Computed values

We ran PET-MAD-S 1.6 (machine-learned potential) on BaIrP(001) surface (Cmce) (11.5 Å film) and found that its γ_surf is 1.3 J m⁻². We ran r2SCAN+D3(BJ) on delafossite ScCuO₂ (R-3m) and found that its calculated widest band gap in the vicinity of the Fermi level is 2.458 eV and its calculated gap between the highest occupied and lowest unoccupied levels is 2.458 eV. When ScCuO2 (R-3m) is measured, the optical gap is 3.88 eV (3-layer polytype, powder, UV-vis absorption spectra).